{"formula": "Z phase (CrNbN)", "xc": "PET-OMat-S (machine-learned potential)", "formation energy [eV per atom]": -0.69}
{"formula": "AuCdTi2", "sg": "P21/m, no. 11", "case": "4:4 superlattice", "xc": "MACE-MPA-0 (machine-learned potential)", "formation energy [eV per atom]": -0.20}
{"formula": "NiRh3", "sg": "Pm-3m, no. 221", "xc": "TM", "remark": "doubtful: it includes the strain energy of another functional's geometry", "formation energy [eV per atom]": 0.05}
{"formula": "Pb2MgCaBa2", "sg": "Pmc21, no. 26", "case": "1:1 superlattice", "xc": "MS2", "remark": "doubtful: it includes the strain energy of another functional's geometry", "formation energy [eV per atom]": -0.55}
{"formula": "tetragonal CaSi2", "xc": "PET-OMat-S (machine-learned potential)", "formation energy [eV per atom]": -0.37, "experimental value": "CaSi2 (R-3m): formation enthalpy = -151.04 kJ/mol, or -0.52181 eV/atom"}
{"formula": "CrMoP2", "sg": "P-6m2", "case": "2 + 2 superlattice", "xc": "r2SCAN-L", "formation energy [eV per atom]": -0.50}
{"formula": "Pt2CoNi2Al3", "sg": "R3m", "xc": "DFT-r2SCAN", "remark": "doubtful: it includes the strain energy of another functional's geometry", "formation energy [eV per atom]": -0.63}
{"formula": "Ti4CO2N", "sg": "P4/mmm, no. 123", "case": "2:2 superlattice", "xc": "rMS-RPBEl", "formation energy [eV per atom]": -1.76}
{"formula": "In4AuAg", "sg": "P-3m1, no. 164", "case": "4:4 superlattice", "xc": "DFT-HSE06", "formation energy [eV per atom]": -0.06}
{"formula": "MoP", "sg": "P63/mmc, no. 194", "xc": "DFT-PBEsol", "formation energy [eV per atom]": -0.70}
{"formula": "η-AuSn4", "sg": "Ccce", "xc": "PET-MAD-S 1.6 (machine-learned potential)", "formation energy [eV per atom]": 0.03, "experimental value": "AuSn4 (phase not stated): formation enthalpy = -9.25 kcal/mol, or -0.0802 eV/atom (298.15 K)"}
{"formula": "Mo2SiP", "sg": "P21/c, no. 14", "case": "2:2 superlattice", "xc": "PET-OMAD-S (machine-learned potential)", "formation energy [eV per atom]": -0.50}
{"formula": "Cu2GeSe3", "sg": "Cc", "xc": "DFT-r2SCAN", "remark": "doubtful: it includes the strain energy of another functional's geometry", "formation energy [eV per atom]": -0.30, "experimental value": "formation enthalpy = -173.9 kJ/mol (powder, 298 K, EMF with a solid Cu+ electrolyte)"}
{"formula": "Ru2BC", "sg": "P-6m2, no. 187", "case": "2:2 superlattice", "xc": "DFT-r2SCAN", "formation energy [eV per atom]": 0.06}
{"formula": "GaInRb2As2H2", "sg": "P3m1, no. 156", "case": "3:3 superlattice", "xc": "DFT-PBEsol", "formation energy [eV per atom]": -0.33}
{"formula": "Cd2C3", "sg": "C2/m, no. 12", "xc": "WC", "remark": "doubtful: it includes the strain energy of another functional's geometry", "formation energy [eV per atom]": 0.90}
{"formula": "SnInRu", "sg": "P4/nbm, no. 125", "case": "2:2 superlattice", "xc": "DFT-r2SCAN", "formation energy [eV per atom]": -0.13}
{"formula": "Ni3Cr", "sg": "P4/mmm, no. 123", "xc": "LAK", "remark": "doubtful: it includes the strain energy of another functional's geometry", "formation energy [eV per atom]": 0.33}
{"formula": "PbSnPt6", "sg": "R-3m, no. 166", "case": "2:2 superlattice", "xc": "DFT-r2SCAN", "formation energy [eV per atom]": -0.25}
{"formula": "Ni2TiSiGe", "sg": "P4/mmm, no. 123", "case": "2:2 superlattice", "xc": "DFT-r2SCAN", "formation energy [eV per atom]": -0.52}
{"formula": "LiTlBr4", "sg": "C2/m", "xc": "PET-OMat-S+D3(BJ) (machine-learned potential)", "formation energy [eV per atom]": -1.12}
{"formula": "NbTaLi2O4", "sg": "P-6m2, no. 187", "case": "1:1 superlattice", "xc": "MACE-MPA-0 (machine-learned potential)", "formation energy [eV per atom]": -2.43}
{"formula": "Rh3Ir3Hf4", "sg": "Cmme, no. 67", "case": "2:2 superlattice", "xc": "DFT-r2SCAN", "formation energy [eV per atom]": -0.85}
{"formula": "USbSe", "sg": "P4/nmm", "xc": "DFT (LDA)", "remark": "doubtful: it includes the strain energy of another functional's geometry", "formation energy [eV per atom]": -0.68}
{"formula": "AgCd2Li2", "sg": "P4/m, no. 83", "case": "1:1 superlattice", "xc": "PET-MAD-S 1.6 (machine-learned potential)", "formation energy [eV per atom]": -0.21}
{"formula": "L10 VIr", "sg": "P4/mmm", "xc": "SOGGA", "formation energy [eV per atom]": -0.50}
{"formula": "SrBaSe4Te2", "sg": "P-4, no. 81", "case": "1:1 superlattice", "xc": "WC", "remark": "doubtful: it includes the strain energy of another functional's geometry", "formation energy [eV per atom]": -1.04}
{"formula": "NiTe", "case": "ultrathin sheet", "xc": "SevenNet-0 (machine-learned potential)", "remark": "doubtful: it includes the strain energy of another functional's geometry", "formation energy [eV per atom]": -0.17}
{"formula": "tetragonal scheelite VBiO4", "sg": "I41/a, no. 88", "xc": "DFT-r2SCAN", "formation energy [eV per atom]": -2.15}
{"formula": "HfZrNi4Si4", "sg": "Cmmm", "case": "1 + 1 superlattice", "xc": "MACE-MPA-0 (machine-learned potential)", "formation energy [eV per atom]": -0.80}
{"formula": "AuCsSeS", "sg": "Pmc21, no. 26", "case": "2:2 superlattice", "xc": "DFT-PBEsol", "formation energy [eV per atom]": -0.61}
{"formula": "In2H2SeS", "sg": "P-1, no. 2", "case": "2:2 superlattice", "xc": "mBEEF", "remark": "doubtful: it includes the strain energy of another functional's geometry", "formation energy [eV per atom]": -0.41}